First-principles data

Compound; Symmetry; System; Method; Atomic volume [Å3/atom]; observed
CoIn8; P-62m, no. 189; (0001) plane strained biaxially by -1.5%; r2SCAN; 23.1; -
MgAgInSe2S; P1, no. 1; ordered, space group P1, 56% unlike pairs; r2SCAN; 26.2; -
Nb3B2; P4/mbm, no. 127; uniaxially strained by +2% along [110]; PET-MAD-S 1.6 (machine-learned potential); 12.9; -
Li5PTe; P4/mmm, no. 123; -; OFR2; 16.8; -
C4Cl4S3; P-1, no. 2; P = 1.5 GPa; r2SCAN+D3(BJ); 18.8; C4Cl4S3 (P-1) at ambient pressure: volume = 21.18 Å³/atom (180 K, diffraction)
C14H4S12; P-1, no. 2; (010) plane strained biaxially by +1.2%; r2SCAN+D3(BJ); 15.4; unstrained C14H4S12 (P-1): volume = 15.67 Å³/atom (292 K, diffraction)
Hf2MnCo3; R-3m; -; PET-OMat-S (machine-learned potential); 13.7; -
Hf2GaSi2; Immm, no. 71; -; PBEsol; 16.5; -
PtBiS; P2_13, no. 198; -; BEEF-vdW; 22.4; -
RuBi4Br2; I4/m, no. 87; -; rev-vdW-DF2; 31.3; -
Fe3CuSi4; R3, no. 146; -; PET-OMat-S (machine-learned potential); 11.2; -
In6AlP3As4; R3m, no. 160; -; r2SCAN; 21.3; -
Cu6Sn; R-3m, no. 166; -; r2SCAN; 13.0; -
WNb3C2N2; P3m1; -; r2SCAN; 10.9; -
Nb3WCo2Ge3; Amm2, no. 38; -; SevenNet-l3i5 (machine-learned potential); 15.1; -
Ca2AuO2Cl; R-3m, no. 166; (0001) plane strained biaxially by +2%; MS0; 19.8; -